Calculations on ZnGa<sub>2</sub>SiN<sub>4</sub> (I-42m) with PET-MAD-S 1.6+D3(BJ) (machine-learned potential) yield an energy of formation of -0.88 eV/atom.
With PET-MAD-S 1.6 (machine-learned potential), we obtain for CaYAgZn (F-43m) (remark: without LO-TO splitting) a top optical phonon of 194 cm-1.
With r²SCAN, we obtain for Ti<sub>3</sub>Pt<sub>4</sub> (I4/mmm) (at the lattice parameters of Ti<sub>3</sub>Cu<sub>4</sub>) a density of states within about 0.2 eV of the Fermi level of 0.719 states/eV per atom.
With r²SCAN, we obtain for ordered SrGaAlTe<sub>0.5</sub>S<sub>3.5</sub> (Cm) (uniaxial [100] strain of +1.2%) a lattice constant a of 10.99 Å, a lattice constant b of 10.62 Å, a lattice constant c of 6.033 Å, a density of 3.401 g/cm³, a mean distance to the nearest neighbour of 2.411 Å and a shortest distance from S to its first shell of neighbours of 2.265 Å.
Calculations on Rh<sub>3</sub>Hg<sub>2</sub>Sb (P-3m1) with PBEsol (remark: without LO-TO splitting) yield a top optical phonon of 178 cm-1.
With PBEsol, we obtain for LaLuCu<sub>2</sub>O<sub>2</sub>Te<sub>2</sub> (P4mm) a mean electron mass of 1.93 m_e.
With r²SCAN, we obtain for SrCuAgGeS3Se (P1) (at 8 GPa) a lowest optical phonon at the zone centre (negative if imaginary) of 50.41 cm⁻¹.
Calculations on NiMo<sub>3</sub>Se<sub>8</sub> (R-3) with MACE-MPA-0 (machine-learned potential) yield an energy of formation of -0.23 eV/atom.
With r2SCAN+D3(BJ), we obtain for WV<sub>2</sub>S<sub>2</sub>Se<sub>4</sub> (Cm) (remark: without LO-TO splitting) a top optical phonon of 401 cm-1.
With LDA (VWN), we obtain for Zr<sub>3</sub>IrRhNiAl<sub>3</sub> (P-6) a density of states within about 0.2 eV of the Fermi level of 0.488 states/eV per atom.
Calculations on Ba<sub>2</sub>SrZn (Cmm2) with BEEF-vdW yield a volume of 46.6 Å³/atom.
With PBEsol, we obtain for ScGe<sub>2</sub>InSeS<sub>4</sub> (Cm) a density of 4.426 g/cm³, a mean distance to the nearest neighbour of 2.517 Å, a lattice constant a of 11.97 Å, a lattice constant b of 5.352 Å, a lattice constant c of 8.377 Å and a β of the conventional cell of 134.3 °.
With MACE-MPA-0 (machine-learned potential), we obtain for ordered TiPtAgIn<sub>0.5</sub>Al<sub>0.5</sub> (P-4m2) a volume of 16.7 Å³/atom.
Calculations on RbKCaH<sub>4</sub> (I4mm) with HSE06 yield a mean electron mass of 0.78 m_e.
Calculations on FePtRhGe (F-43m) with r²SCAN yield an energy of formation of -0.21 eV/atom.
With r²SCAN, we obtain for Y<sub>2</sub>TiNbGe<sub>2</sub> (P-4m2) (remark: doubtful) a spin polarisation near the Fermi level of 42.22 %.
With PET-MAD-S 1.6 (machine-learned potential), we obtain for InGa2As3 (Pmm2) a volume of 24.6 Å³/atom.
Calculations on Ti<sub>3</sub>Cu<sub>2</sub>Pd (P4/mmm) with r²SCAN yield a density of 7.188 g/cm³, a mean distance to the nearest neighbour of 2.695 Å, a lattice constant a of 2.804 Å, a lattice constant c of 11.08 Å and a mean distance from the Cu site to its 12 nearest neighbours of 2.722 Å.
With PBEsol on HSE06 bands with spin–orbit coupling, we obtain for AlBNP (P3m1) (-0.75% biaxial strain parallel to (0001)) an electron mobility at 300 K (mean over directions) of 390.1 cm²/(V s), an electron mobility at 300 K (in the strained plane, on average) of 324.4 cm²/(V s), an electron mobility at 300 K (normal to the strained plane) of 521.7 cm²/(V s), a hole mobility at 300 K (mean over directions) of 204.5 cm²/(V s), a hole mobility at 300 K (in the strained plane, on average) of 282.5 cm²/(V s) and a hole mobility at 300 K (normal to the strained plane) of 48.48 cm²/(V s).
Calculations on Gd<sub>3</sub>GaO (Pm-3m) (uniaxial [001] strain of -2.4%) with PBEsol (remark: not the ground state; without LO-TO splitting) yield a top optical phonon of 471 cm-1.
With r²SCAN, we obtain for Ge<sub>2</sub>MnTe<sub>4</sub> (C2/m) a density of states within about 0.4 eV of the Fermi level of 0.405 states/eV per atom, a spin polarisation near the Fermi level of 12.85 %, a highest zone-centre vibration of the computed cell of 217.3 cm⁻¹ and a largest spin moment on one atom of 4.131 μB.
Calculations on CaLaAgGa (F-43m) with PET-OMat-S (machine-learned potential) yield a volume of 26.5 Å³/atom.
Calculations on ordered Zr<sub>0.5</sub>Ti<sub>0.5</sub>S<sub>3</sub> (Pm) with r2SCAN+D3(BJ) yield a shortest distance from Zr to its first shell of neighbours of 2.572 Å and a longest distance from Zr to its first shell of neighbours of 2.708 Å.
Experiment gives unstrained C (diamond, Fd-3m) a static permittivity of 5.5 (298 K). Calculations on C (Fd-3m) (+2.25% shear strain between [001] and [110]) with r2SCAN+D3(BJ)-ATM yield a static permittivity of 5.8.
With rVV10, we obtain for ZrTaSnS<sub>6</sub> (P3m1) (external pressure of 1 GPa) a lowest optical phonon at the zone centre (negative if imaginary) of 26.92 cm⁻¹.
With vdW-DF-cx, we obtain for 2H-WTe<sub>2</sub> (P6<sub>3</sub>/mmc) (uniaxial [0001] strain of +0.8%) an energy relative to the unstrained cell of 0.475 meV/atom and a uniaxial stress, positive in tension of 0.570 GPa.
With MS-B86bl, we obtain for Sr<sub>5</sub>Al (R32) (remark: doubtful: the average over energy may be far from the value at the Fermi level itself, and can even change the other way) a density of states within about 0.2 eV of the Fermi level of 1.171 states/eV per atom.
With HSE06, we obtain for Sc2GaAlN4 (P2/m) (+2% uniaxial strain along [100], other dimensions held) a calculated smallest direct gap of 2.349 eV.
Calculations on SrAg<sub>2</sub>Al<sub>2</sub> (I4/mmm) with r²SCAN yield a calculated band gap of 0.00 eV.
Experimentally, S (R-3) has a = 10.818, c = 4.28 Å and a density of 2.14 g/cm³ (epsilon rhombohedral (S6 rings)). With HSE06+D3, we obtain for rhombohedral S (R-3) a lattice constant a of 10.92 Å, a lattice constant c of 4.539 Å, a density of 2.045 g/cm³, a mean distance to the nearest neighbour of 2.044 Å, a shortest distance from S to its first shell of neighbours of 2.044 Å and a longest distance from S to its first shell of neighbours of 2.044 Å.
Calculations on Ba<sub>2</sub>NiCu (Amm2) (at the lattice parameters of Ba<sub>2</sub>PtCu) with AM05 yield a density of states within about 0.2 eV of the Fermi level of 0.796 states/eV per atom and a mean Fermi velocity of 3.265 10⁵ m/s.
Calculations on MoP<sub>2</sub> (Cmc2<sub>1</sub>) (+1% biaxial strain parallel to (100)) with r2SCAN+rVV10 yield a volume of 14.9 Å³/atom.